Calculated properties

In2GaAlAs4 (Cm); r2SCAN meta-GGA; lattice constant a 13.79 Å; lattice constant b 4.155 Å; lattice constant c 7.225 Å; density 5.099 g/cm³; mean distance to the nearest neighbour 2.502 Å; β of the conventional cell 99.89 °
RbC8 (P6/mmm), +3% biaxial strain in the (0001) plane; DFT (PBE); volume 14.3 Å³/atom
orthorhombic HfTi₃O₈ (Immm, No. 71), uniaxial strain ε = -0.75% along [010]; GFN1-xTB (tight binding) (remark: doubtful); mean electron effective mass 1.93 m_e
cubic NiSi₂ (nickel disilicide) (Fm3̄m, No. 225), +3% equibiaxial strain in (111); CHGNet 0.3.0 (machine-learned potential); volume 13.2 Å³/atom; vs experiment: unstrained NiSi2 (Fm-3m): volume 13.17 Å³/atom (diffraction)
monoclinic Pb₄SSeTe₂ (C2/m, No. 12); DFT-LDA; formation energy -0.46 eV/atom
CaI2, sheet; HSE06@PBE; electron affinity 2.17 eV
wurtzite aluminium arsenide, -2% equibiaxial strain in (101̄0); DFT (PBEsol); lowest optical phonon at the zone centre (negative if imaginary) 60.47 cm⁻¹
orthorhombic SnGeSi₂O₈ (Immm, No. 71), uniaxial strain ε = -1% along [100]; rigid-ion Morse (force field); energy relative to the unstrained cell 1.088 meV/atom; uniaxial stress, positive in tension -3.719 GPa
Li2VNbSe6 (P4/m); DFT (PBE); calculated band gap 0.00 eV
monoclinic Mn₃Ga (P2₁/m, No. 11), under biaxial strain of +1% in the (010) plane, other dimensions fixed; DFT (PBE); energy relative to the unstrained cell 2.394 meV/atom; mean in-plane stress, positive in tension 3.321 GPa
trigonal PbSi₂ (P3m1, No. 156); r2SCAN meta-GGA; density of states within about 0.4 eV of the Fermi level 0.156 states/eV per atom
hexagonal LiZnC₁₂ (P6/mmm, No. 191); DFT (PBEsol) (remark: doubtful: it relaxed to a cell whose proportions differ from the given one's by over 8%); density of states within about 0.4 eV of the Fermi level 0.133 states/eV per atom
TlAl2P3 (I-4m2); PET-OMat-S (machine-learned potential); shear modulus (Hill average) 37.30 GPa; Young's modulus (Hill average) 94.78 GPa; elastic constant C11 126.0 GPa; elastic constant C12 29.78 GPa; elastic constant C13 52.55 GPa; elastic constant C33 97.67 GPa
hexagonal SiGe (P6̄m2, No. 187), -1.5% equibiaxial strain in (101̄0); DFT (PBE); energy relative to the unstrained cell 5.725 meV/atom; mean in-plane stress, positive in tension -2.828 GPa
β-molybdenum digermanide (I4/mmm, No. 139), at 3 gigapascals; DFT (PBEsol); lowest optical phonon at the zone centre (negative if imaginary) 200.7 cm⁻¹
orthorhombic Hf₂CoPd₃Si₄ (C222, No. 21); DFT (PBE); net magnetic moment 0.08 μB/atom